Computed values

At the PBEsol level, SrUSe2O8 in P-1 shows an a of 5.697 Å, a cell parameter along the b axis of 6.775 Å and a c-axis lattice parameter of 11.27 Å. When SrUSe2O8 (P-1) is measured, a = 5.672, b = 6.763, c = 11.262 Å (single crystal, 193 K, single-crystal X-ray diffraction, on the paper's own axes).
According to PBEsol, Zr2TaGe6 in C222 has a DOS within ~0.2 eV of E_F of 0.291 states/eV per atom, a modulus of rigidity (Hill average) of 104.3 GPa, a Young's modulus (Voigt–Reuss–Hill average) of 250.0 GPa, a Hill-averaged Poisson ratio of 0.198, a longitudinal wave velocity of the polycrystalline aggregate of 5.643 km/s and a transverse acoustic velocity v_T in polycrystalline form of 3.462 km/s.
At the r2SCAN level, Pd7SnPb7 in Pm shows a mass density of 11.64 g/cc, a mean nearest-neighbour (NN) spacing of 2.805 Å, an a of 5.752 Å, a cell parameter along the b axis of 4.360 Å, a c-axis lattice parameter of 13.40 Å and a conventional unit cell angle β of 100.8 °.
According to vdW-DF-cx, a neutral Al monovacancy (site 2 of 5) in In2Al5As6Sb in Cm (42-atom supercell, referenced to the pure elements) (remark: doubtful: it includes the strain energy of another functional's geometry) has a formation energy of 3.58 eV.
According to r2SCAN, the neutral Se self-interstitial in Hf3Sn2Se5Te5 in P1 (30-atom simulation cell) has a DOS within ~0.4 eV of E_F of 0.246 states/eV per atom.
According to PBEsol, EuGa2Al2 in I4/mmm has an a of 4.221 Å, a c-axis lattice parameter of 10.90 Å, a mass density of 5.904 g/cc, a mean nearest-neighbour (NN) spacing of 2.662 Å and a minimum atomic pair distance r_min of 2.453 Å. Experiment gives it a = 4.33, c = 10.925 Å (tetragonal ordered BaAl4-type, Al on 4d and Ga on 4e, 90 K, single crystal X-ray diffraction).
At the PBEsol level, Y4BiTe3 in I4/mmm shows a formation energy of -1.29 eV/atom.
At the PBEsol level, a (100)-oriented Ti2ZnSn surface in I4/mmm (film thickness 8.0 Å) shows a work function Φ of 4.12 eV.
According to HSE06, a (010)-oriented AgTeI surface in C2/m (film thickness 10.5 Å) has a work function Φ of 5.79 eV.
According to vdW-DF2, substitutional Mn on the Cu site in stannite Cu2CdSnSe4 (site fraction 1/10) (remark: doubtful: the moment doesn't fit the electron count, so bands are partly filled on this k-mesh) has a calculated energy gap between occupied and unoccupied states of 0.000 eV.
According to LDA, a (100)-oriented BaCuBiAs surface in P4/nmm (film thickness 10.9 Å) has a DOS within ~0.2 eV of E_F of 0.737 states/eV per atom.
According to MACE-MPA-0 (machine-learned potential), a (111)-oriented Ni6BSn2 surface in Fm-3m (film thickness 13.0 Å) has a surface energy of 1.32 J/m^2.
At the r2SCAN level, a (101)-oriented Au2Sn surface in I4/mmm (film thickness 13.6 Å) shows a work function Φ of 4.38 eV.
According to HSEsol, the (100) surface of RbLiCl2 in Cmcm (8.2 Å film) has an E_vac − E_CBM of 1.49 eV.
According to MACE-MPA-0 (machine-learned potential), the (11-20) surface of Ir3Ni in P-6m2 (4.0 Å film) has a surface energy of 2.55 J/m^2.
According to LDA, substitutional Rb on the Ba site in LiBaAs in P-6m2 (site fraction 1/8) (remark: doubtful: it includes the strain energy of another functional's geometry) has a substitution energy E_sub of 2.01 eV.